Simulation summary

Within PBEsol, harmonic, CaSmCuCoO6 [R3] is found to have a lowest non-acoustic phonon frequency at Γ using the PBEsol functional (negative values denote imaginary modes) of 59 cm-1, a highest Γ-point phonon frequency without LO-TO splitting (PBEsol) of 621 cm-1, a lowest cell-doubling zone-boundary phonon frequency from PBEsol (imaginary frequencies given as negative) of 56 cm-1, a GGA-PBEsol frequency of the leading phonon instability (negative, 0 if absent) of 0 cm-1, a PBEsol highest phonon frequency ω_max of 636 cm-1 and a centroid of the PBEsol phonon density of states of 301 cm-1.
Within rev-vdW-DF2, ordered BiI0.5Br0.5 [C2/m, no. 12] is found to have a magnetic moment per atom of 0.0 μB per atom.
Within DFT (PBEsol), Hf2 Mo1 Tc1 [Fm-3m, no. 225] is found to have a smallest principal value of the phonon-limited resistivity tensor at 300 K of 14.27 micro-ohm cm, a resistivity anisotropy ρ_max/ρ_min of 1.00, an electron-phonon resistivity at 77 K in the Ziman approximation of 2.39 micro-ohm cm, a phonon-limited (1/ρ)(dρ/dT) at T = 300 K of 0.36 % per K, an electron mean free time in the Drude model at 300 K of 5.8 fs and a PBEsol plasma energy of 7.69 eV.
monoclinic lithium carbonate was studied in DD-r²SCANH, where its calculated band gap equals 10.3 eV. When it is measured, the optical gap is 7.5 eV (roughly, between 7.1 and 7.6 eV by the onset's assumed shape, at 295 K, by reflection electron energy loss spectroscopy).
Within r²SCAN+rVV10, Ag2 Sc1 Zn3 [P4/mmm, no. 123] is found to have a mass per unit volume of 7.81 g/cc, a decomposition energy (negative if stable) of 85 meV/atom, an energy of cohesion of 2.75 eV/atom and a total density of states (TDOS) at EF of 0.46 per eV per atom.
Within DFT (r2SCAN), alpha-sodium trioxovanadate(V) [C2/c, no. 15] is found to have a calculated smallest direct band-gap energy Eg,dir of 3.65 eV. In the lab, it shows a band gap of 3.1 eV (powder, 295 K, diffuse reflectance).
zircon terbium vanadate was studied in DFT (r2SCAN), where its optical permittivity ε_opt equals 3.98, its frequency of the lowest-lying optical mode equals 90 cm-1, its highest zone-centre vibrational frequency including the LO shift equals 968 cm-1 and its wavenumber span over which the real part of the dielectric function ε1 is negative, within 770 to 1250 cm⁻¹ equals 115 cm-1.
Within r²SCAN, for the best-conducting or the mean polarisation, LiMg2Ga [I4/mmm] is found to have a lowest plasmon resonance energy (max-conductivity or avg. polarization) of 12.21 eV.